Computed values

SrMg2Y in Fm-3m by TPSS → density of states within about 0.2 eV of the Fermi energy 1.061 states/eV per atom, average band velocity magnitude at EF 3.314 10⁵ m/s
β-TeO3 by GLLB-SC → calculated E_gap 3.09 eV [experiment: band gap = 3.25 eV (VF3-type rhombohedral (phase I, beta-TeO3), powder)]
sinoite (Si2N2O), -3% biaxial strain parallel to (010) by r²SCAN → lattice parameter a 8.618 angstrom, lattice parameter b 5.569 angstrom, c lattice constant 4.710 angstrom, calculated density 2.943 g/cm^3, mean nearest-neighbor separation 1.648 angstrom, minimum first-shell coordination distance d_min of Si 1.613 angstrom [experiment: Si2N2O (Cmc21): a = 8.871, b = 5.491, c = 4.85 Å (diffraction, on the paper's own axes); unstrained Si2N2O (sinoite, Cmc21): density = 2.84 g/cm³]
L21 NbCo2Al, +4.5% shear deformation between [001] and [110] by WC → magnetic moment 0.50 μB/atom [experiment: unstrained NbCo2Al (L2_1, Fm-3m): saturation moment per atom = 0.338 μB]
Ag9Au in P4/mmm by r²SCAN → calculated E_gap 0.00 eV
Co2Pt2IrAl in P4mm by MACE-MPA-0 (machine-learned potential) → K0 227 GPa
BaS3 in C2/m by r²SCAN → calculated density 3.887 g/cm^3, mean nearest-neighbor separation 2.606 angstrom, lattice parameter a 9.778 angstrom, lattice parameter b 4.705 angstrom, c lattice constant 4.405 angstrom, conventional unit cell angle β 100.1 degrees [experiment: BaS3 (P-421m): density = 3.94 g/cm³ (single crystal, X-ray density, X-ray diffraction)]
In2AlAsSb2 in P3m1 by LDA → atomic volume 29.6 Å³/atom
CaPb2SnTe4 in P2/m, +2.4% [001] uniaxial strain, lateral dimensions fixed by HSE06 → calculated E_gap 0.91 eV
Pd2AgSn in P4/mmm by OFR2 → atomic volume 16.6 Å³/atom
Zr3Te5Se in R3, with the lattice vectors of Pt3Te5Se by BEEF-vdW → density of states within about 0.2 eV of the Fermi energy 0.372 states/eV per atom
Al4NP2As in Pmm2, -0.5% uniaxial strain along [001] by WC → calculated E_gap 0.81 eV
Mg2Zn2S3Te in R3m, (0001) plane strained biaxially by +1.5%, remaining dimensions unchanged by SevenNet-l3i5 (machine-learned potential) (remark: without LO-TO splitting) → ω_max(Γ) 342 1/cm
NaCdPO4 in I-4 by r²SCAN → electron band mass 0.53 m0
As2TeSeCl2 in P-1 by TASK → directionally averaged hole effective mass (harmonic mean) 0.665 m0
RbBrF6 in R-3m by HSE06 → atomic volume 17.6 Å³/atom